DFT results

Calculations on SrCa2As2 (P-3m1) with DD-r2SCANH yield a calculated band gap of 2.53 eV.

With HSE, we obtain for In2GaNAs2 (No. 119) a calculated band gap of 0.00 eV.

With SOGGA11-X, we obtain for GaBAs2 (No. 160) (+1% biaxial strain in the (10-10) plane, other dimensions held) a calculated band gap of 2.65 eV.

Calculations on Ag5H3F2 (No. 12) with rev-vdW-DF2 yield a calculated band gap of 0.00 eV.

Calculations on Sr3SeTe2 (P-3m1) with DD-PBE0 yield a calculated band gap of 2.67 eV.

Calculations on hexagonal Li3Sb (P63/mmc) with WC yield a calculated band gap of 0.42 eV. In the lab, it shows a band gap of 1.0 eV (α, Na3As type, thermal gap, approximate).

Calculations on KVCl6 (No. 148) (on the lattice of RbVCl6) with DD-PBE0 yield a calculated band gap of 2.49 eV.

With HSE, we obtain for post-perovskite magnesium metagermanate (No. 63) (+0.5% biaxial strain in the (100) plane) a calculated band gap of 4.66 eV. Measurements on unstrained MgGeO3 (Pbca) find an optical gap of 5.68 eV (polycrystal, 295 K, diffuse reflectance).

Calculations on AsNO (No. 81) (on the lattice of PNO) with sX-LDA yield a calculated band gap of 3.18 eV.

Calculations on BaSiP2O8 (No. 12) with GW (G0W0@HSE06) yield a calculated band gap of 8.65 eV.

Calculations on Zr2Pt2GaP (No. 122) with HISS yield a calculated band gap of 1.58 eV.

Calculations on ZrHfGe2Sb2 (P4mm) with HSE yield a calculated band gap of 0.00 eV.

Calculations on HgPb2Sn2Te5 (Imm2) with HSE12 yield a calculated band gap of 0.00 eV.

Calculations on Zn3Sn2SiP6 (No. 5) (on the lattice of Zn3SiGe2P6) with HSE yield a calculated band gap of 1.65 eV.

With HSE12, we obtain for Sn3GeS2Se6 (No. 156) (-1.2% uniaxial strain along [1-100]) a calculated band gap of 0.72 eV.

Calculations on BAl2N3 (No. 44) with DD-RSH-CAM yield a calculated band gap of 5.24 eV.